First-principles data

Q: What does PBEsol give for ZrN (Fm-3m) (on the lattice of TiN)?
A: The density of states within about 0.2 eV of the Fermi level is 0.256 states/eV per atom, the mean Fermi velocity is 12.28 10⁵ m/s, the shear modulus (Hill average) is 268.1 GPa, the Young's modulus (Hill average) is 710.2 GPa, the elastic constant C11 is 1522 GPa and the elastic constant C12 is 249.3 GPa.
Experimentally, unstrained ZrN (fcc, Fm-3m) has a Young's modulus of 510 GPa. Experimentally, unstrained ZrN (rock salt, Fm-3m) has a shear modulus of 153 GPa (average shear modulus).

Task: estimate the PBE result for Ba2ZrTiO6 (Fm-3m) (+1.6% biaxial strain in the (110) plane).
Answer: energy relative to the unstrained cell 7.054 meV/atom and mean in-plane stress, positive in tension 4.818 GPa

Q: What does PBE give for ZrHfGe2 (P4/mmm)?
A: The density of states within about 0.2 eV of the Fermi level is 0.246 states/eV per atom, the mean Fermi velocity is 4.059 10⁵ m/s, the shear modulus (Hill average) is 48.13 GPa, the Young's modulus (Hill average) is 126.5 GPa, the elastic constant C11 is 176.4 GPa and the elastic constant C12 is 127.2 GPa.

Task: estimate the LDA result for WMo7 (P2/m).
Answer: formation energy 0.00 eV per atom

Task: estimate the PBE result for Al3Ga2YN6 (P3m1).
Answer: volume 12.2 Å³ per atom

Task: estimate the GW (G₀W₀@PBE) result for ScGaSb2 (P3m1).
Answer: theoretical smallest direct gap 1.129 eV

Q: What does LDA give for SnZrPb2O6 (I4mm) ((001)-plane biaxial strain: +1%)?
A: The volume is 13.8 Å³ per atom.

Q: What does LDA give for AlInY6N8 (C2/m)?
A: The volume is 13.1 Å³ per atom.

Q: What does PBEsol give for a sheet of MgCaCl4?
A: The theoretical band gap is 5.50 eV.

Task: estimate the PBE result for RuTiHf2N4 (Pmmm).
Answer: elastic Debye temperature 464.6 K

Task: estimate the MACE-MPA-0 (machine-learned potential) result for 39R-SiC (R3m) (-3% biaxial strain in the (11-20) plane).
Answer: volume 10.1 Å³ per atom
Experiment gives unstrained SiC (P3m1) a volume of 10.34 Å³/atom (diffraction).

Q: What does PET-OMat-S (machine-learned potential) give for Ta3IrO8 (P2/m)?
A: The volume is 11.9 Å³ per atom.

Q: What does PBEsol give for rubidium hexafluorostannate (Rb2SnF6) (P-3m1)?
A: The volume is 16.9 Å³ per atom.

Q: What does SevenNet-l3i5 (machine-learned potential) give for HfZrPb2O6 (P4mm)?
A: The volume is 14.9 Å³ per atom.

Task: estimate the HSE06@PBE result for a nanosheet of GeBi2Te4 (remark: doubtful).
Answer: ionization energy 4.87 eV

Task: estimate the r2SCAN result for AsTe (P6_3/mmc) (B4-type starting model) (remark: doubtful).
Answer: density of states within about 0.2 eV of the Fermi level 0.550 states/eV per atom